DFT results

ordered InSe0.75S0.25 (Pm), point defect V_{S}⁰, calculated in a cell of 32 atoms / sX-LDA / theoretical largest gap near E_F: 0.798 eV / theoretical highest occupied to lowest unoccupied eigenvalue gap: 0.798 eV
Be1 Cu2 I4 (I-42m), point defect Be_{i}⁰, calculated in a cell of 35 atoms / HSE06 / theoretical largest gap near E_F: 3.204 eV / theoretical highest occupied to lowest unoccupied eigenvalue gap: 3.204 eV
Hf3 S5 Se3 Ti1, point defect V_{Hf}⁰ (site 2 of 3) in a sheet, calculated in a cell of 36 atoms / HISS / theoretical largest gap near E_F: 1.689 eV / theoretical highest occupied to lowest unoccupied eigenvalue gap: 1.689 eV
Hg1 S1 Se2 Zn2 (Imm2), point defect I_{Se} (next to 2 Hg and 2 Zn), 1/10 substitution / HSE06 / theoretical largest gap near E_F: 1.325 eV / theoretical highest occupied to lowest unoccupied eigenvalue gap: 0.000 eV
fergusonite LuTaO4 (C2/c), point defect Hf_{Lu}, 1/4 substitution / r²SCAN+D3(BJ) / theoretical largest gap near E_F: 3.775 eV / theoretical highest occupied to lowest unoccupied eigenvalue gap: 0.259 eV
Cd7 Hg1 S7 Se1 (R3m), point defect V_{Cd}⁰ (site 7 of 7), calculated in a cell of 48 atoms / PBEsol (remark: doubtful) / theoretical largest gap near E_F: 0.315 eV
In1 Na2 O4 Rh1 (P2/m), point defect Cd_{In}, 1/4 substitution / r2SCAN / theoretical largest gap near E_F: 1.331 eV / theoretical highest occupied to lowest unoccupied eigenvalue gap: 0.000 eV
palmierite-type Ba3V2O8, point defect Sr_{Ba} (10-fold site), doped with 16.7% strontium / HSE06 / theoretical largest gap near E_F: 5.475 eV / theoretical highest occupied to lowest unoccupied eigenvalue gap: 5.475 eV [expt.: undoped Ba3V2O8 (R-3m): optical gap 3.57 eV (powder, diffuse reflectance edge)]